Simulation summary

MACE-MPA-0+D3(BJ) (machine-learned potential) run on monoclinic Ga2AlP2Sb [#8] finished: average volume per atom = 22.7 A^3/atom
WC run on marcasite-type ruthenium dinitride finished: average volume per atom = 8.9 A^3/atom
PET-MAD-S 1.6 (machine-learned potential) run on tetragonal Mg4NbPd5 [#123] finished: average volume per atom = 15.8 A^3/atom
SCAN+rVV10 run on monoclinic CsNaCdO2 [#15] finished: average volume per atom = 18.7 A^3/atom
HSE06 run on monoclinic Ga2AlAs3 [#5] finished: average volume per atom = 22.9 A^3/atom
r2SCAN+rVV10 run on tetragonal Ni4In2Sn5Bi [#111] finished: average volume per atom = 20.1 A^3/atom
PBEsol run on tetragonal MgTaN2 [#141] finished: average volume per atom = 10.1 A^3/atom
r2SCAN run on LaSn2O6 [I-42m] finished: average volume per atom = 14.4 A^3/atom
MACE-MPA-0 (machine-learned potential) run on tetragonal Ti2TaCo [#123] finished: average volume per atom = 15.3 A^3/atom
r2SCAN run on Hf3CuC [Cmcm] finished: average volume per atom = 16.4 A^3/atom
N12 run on Ta2NbW2Mo [I4mm] finished: average volume per atom = 16.5 A^3/atom
PBEsol run on orthorhombic Ni2Al [#62] finished: average volume per atom = 11.2 A^3/atom
r2SCAN+rVV10 run on cubic ScAl3N4 [#215] finished: average volume per atom = 11.3 A^3/atom
PET-OMAD-S (machine-learned potential) run on monoclinic TiV2MoSi2 [#6] finished: average volume per atom = 13.7 A^3/atom
MACE-MPA-0 (machine-learned potential) run on Ba2SrLu4O9 [R3] finished: average volume per atom = 16.0 A^3/atom
r2SCAN+rVV10 run on orthorhombic Ba4AsBr5 [#71] finished: average volume per atom = 39.6 A^3/atom
r2SCAN run on Ba2CaRuO6 [Fm-3m] (remark: not the ground state) finished: average volume per atom = 14.5 A^3/atom
r2SCAN run on marcasite-type RuP2 [Pnnm] finished: average volume per atom = 14.6 A^3/atom [lab value: volume = 14.42 Å³/atom (diffraction)]
PBEsol run on orthorhombic CaAuZn3 [#63] finished: average volume per atom = 18.7 A^3/atom
PBEsol run on triclinic Rh2CoNi5Ag4 [#1] finished: average volume per atom = 13.1 A^3/atom
PBEsol run on cubic Sr4AgAu3Bi4 [#215] finished: average volume per atom = 29.3 A^3/atom
MACE-MPA-0 (machine-learned potential) run on orthorhombic Ta2NbAsP2 [#38] finished: average volume per atom = 16.1 A^3/atom
r2SCAN+D3(BJ) run on monoclinic Mo3WReS9Te [#8] finished: average volume per atom = 18.8 A^3/atom
PET-OMat-S (machine-learned potential) run on hexagonal lanthanum bromide [#176] finished: average volume per atom = 32.2 A^3/atom [lab value: volume = 30.98 Å³/atom (diffraction)]
MACE-MPA-0+D3(BJ) (machine-learned potential) run on monoclinic BaSeS [#11] finished: average volume per atom = 30.1 A^3/atom
PBEsol run on orthorhombic PdAu5InSb [#38] finished: average volume per atom = 17.9 A^3/atom
PET-MAD-S 1.6 (machine-learned potential) run on monoclinic tantalum monoboride (TaB) [#11] finished: average volume per atom = 11.2 A^3/atom [lab value: TaB (Cmcm): volume = 11.21 Å³/atom (diffraction)]
PET-OMat-S (machine-learned potential) run on rock salt vanadium nitride finished: average volume per atom = 8.8 A^3/atom [lab value: volume = 8.79 Å³/atom (diffraction)]
r2SCAN run on rutile iridium oxide finished: average volume per atom = 10.8 A^3/atom [lab value: volume = 10.68 Å³/atom (diffraction)]
HSE06 run on tetragonal Ti4Rh2Pt2CuAg3Al4 [#121] finished: average volume per atom = 15.0 A^3/atom
PET-OMat-S (machine-learned potential) run on orthorhombic AlIn2As3 [#36] finished: average volume per atom = 27.4 A^3/atom
MACE-MPA-0 (machine-learned potential) run on Co10CuNi [Cm] finished: average volume per atom = 11.0 A^3/atom